{"compound": "In₃Ga₃S₃TeSe₂", "space_group": "#157", "method": "rVV10", "cell volume per atom [A^3/atom]": 27}
{"compound": "silver gallium ditelluride", "space_group": "#160", "method": "MS0", "cell volume per atom [A^3/atom]": 31, "measured": "AgGaTe2 (I-42d): volume 29.51 Å³/atom (diffraction)"}
{"compound": "BaPdAgGa", "space_group": "#160", "method": "MS1", "cell volume per atom [A^3/atom]": 25}
{"compound": "titanium trisulphide", "space_group": "#63", "method": "r2SCAN+D3(BJ)", "cell volume per atom [A^3/atom]": 19, "measured": "TiS3 (P21/m): volume 18.12 Å³/atom (293 K, diffraction)"}
{"compound": "CaCl2", "space_group": "R-3m", "method": "r2SCAN+D4", "cell volume per atom [A^3/atom]": 28, "measured": "CaCl2 (Pnnm): volume 28.09 Å³/atom (diffraction)"}
{"compound": "BTaO₄", "space_group": "#216", "method": "LDA+U", "cell volume per atom [A^3/atom]": 18, "measured": "BTaO4 (I41/amd): volume 8.82 Å³/atom (diffraction)"}
{"compound": "MoPt2", "space_group": "Immm", "system": "-1% uniaxial strain along [010]", "method": "r2SCAN+SOC", "cell volume per atom [A^3/atom]": 15, "measured": "unstrained MoPt2 (Immm): volume 14.77 Å³/atom (diffraction)"}
{"compound": "NiSc", "space_group": "#63", "method": "PBEsol", "cell volume per atom [A^3/atom]": 16, "measured": "NiSc (Pm-3m): volume 15.94 Å³/atom (diffraction)"}
{"compound": "HfSn₃S₈", "space_group": "#3", "method": "MS-B86bl", "cell volume per atom [A^3/atom]": 23}
{"compound": "YIn₃", "space_group": "#139", "method": "MACE-MPA-0 (machine-learned potential)", "cell volume per atom [A^3/atom]": 25, "measured": "YIn3 (Pm-3m): volume 24.33 Å³/atom (diffraction)"}
{"compound": "Ca₂InPN₄", "space_group": "#31", "method": "r2SCAN+D4", "cell volume per atom [A^3/atom]": 14}
{"compound": "zinc-blende Si₀.₅Ge₀.₅", "system": "+1% (110) biaxial strain", "method": "SevenNet-0 (machine-learned potential)", "cell volume per atom [A^3/atom]": 22}
{"compound": "CaCuAl", "space_group": "#189", "method": "PBEsol", "cell volume per atom [A^3/atom]": 19}
{"compound": "Na2Bi2O2SSe", "space_group": "P4mm", "method": "PET-OMAD-S+D3(BJ) (machine-learned potential)", "cell volume per atom [A^3/atom]": 18}
{"compound": "RbMgH2Cl", "space_group": "P4/mmm", "method": "vdW-DF2", "cell volume per atom [A^3/atom]": 19}
{"compound": "NaLiZnSeS", "space_group": "Cm", "method": "PET-OMAD-S+D3(BJ) (machine-learned potential)", "cell volume per atom [A^3/atom]": 18}
{"compound": "Pb5S3Se2", "space_group": "R-3m", "system": "-1.5% uniaxial strain along [0001]", "method": "optB88-vdW", "cell volume per atom [A^3/atom]": 29}
{"compound": "ordered Ba₀.₅Ca₀.₅Eu₂", "space_group": "#123", "method": "r²SCAN", "cell volume per atom [A^3/atom]": 47}
{"compound": "CaInGa₂", "space_group": "#63", "method": "r²SCAN", "cell volume per atom [A^3/atom]": 22}
{"compound": "MoPb₂", "space_group": "#140", "method": "r²SCAN", "cell volume per atom [A^3/atom]": 23}
{"compound": "Ga4Al2PSb5", "space_group": "P3m1", "method": "PBEsol", "cell volume per atom [A^3/atom]": 27}
{"compound": "AgPS", "space_group": "#62", "method": "r²SCAN", "cell volume per atom [A^3/atom]": 21}
{"compound": "Y₂ZrNiCu₂Al₃", "space_group": "#38", "method": "HSE12s", "cell volume per atom [A^3/atom]": 18}
{"compound": "Pb₂AlTaO₆", "space_group": "#225", "system": "at 4.5 GPa", "method": "GAM", "cell volume per atom [A^3/atom]": 12}